DFT-PBE predicts that the (1 0 0) face of yttrium scandium aluminum nitride YScAlN₃ (space group C2/m) (4.8 Å thick) has a surface energy of 2.3 J/m2.
DFT-PBEsol predicts that the (11-20) surface of Ca2N (space group R-3m) (3.6 Å film) has a surface energy of 0.7 J/m2.
DFT-r2SCAN predicts that the (1 1 0) face of Fe₃Co₂Pt intermetallic (space group P4/mmm) (7.8 Å thick) has a theoretical band gap of 0.0 eV.
PET-OMAD-S (machine-learned potential) gives the (1 0 0) face of indium gallium arsenide InGa₂As₃ (space group I4̄m2) (10.4 Å thick) a surface energy of 0.6 J/m2.
Experimentally, Pt3Ti (Pm-3m) has a volume of 14.80 Å³/atom (diffraction). DFT-PBEsol gives L12 Pt₃Ti (space group Pm3̄m) a volume of 15 Å³/atom.
DFT (LDA) gives the (1 0 0) face of manganese iron germanide MnFeGe₂ (space group P2₁) (4.6 Å thick) a work function of 4.7 eV.
DFT-PBE gives rock-salt HNi(1 1 0) surface (21.1 Å thick) a surface energy of 1.6 J/m2.
PBE+D3(BJ) gives a two-dimensional crystal of 2H-S₂Sn (5 monolayers) a mean electron effective mass of 0.38 m_e.
DFT-PBE predicts that ZrBe intermetallic (space group C2/m) has a volume of 16 Å³/atom.
DFT (LDA) gives AlB2-type B₂Mo(112̄0) surface (4.5 Å thick) a density of states within about 0.2 eV of the Fermi level of 0.591 states/eV per atom.
DFT (LDA) gives a two-dimensional crystal of lead tin oxide PbSnO₂ (space group P4mm) (2 monolayers) a theoretical smallest direct gap of 1.259 eV.
optB88-vdW gives O'3-NaNiO₂(1 0 0) surface (space group C2/m) (7.5 Å thick) (remark: doubtful: the cells may differ in a second way, such as a distortion that only some of them made, so their differences needn't come from the stated change) a largest spin moment on one atom of 0.647 μB.
PW91 gives CsCl-type CuSc a density of states within about 0.4 eV of the Fermi level of 0.823 states/eV per atom.
DFT-PBE gives the tungsten vanadium nitride WVN₂ (space group P3̄m1) a volume of 10 Å³/atom.
DFT-PBE predicts that Ba₂Co₂HfMg₃Zr (space group Pm) has a formation energy of 0.1 eV/atom.
DFT-PBEsol gives the tantalum niobium nitride Ta₅NbN₃ (space group Cm) a density of 14.61 g/cm³, a mean distance to the nearest neighbour of 2.138 Å, a lattice constant a of 5.256 Å, a lattice constant b of 9.132 Å, a lattice constant c of 4.923 Å and a β of the conventional cell of 90.01 °.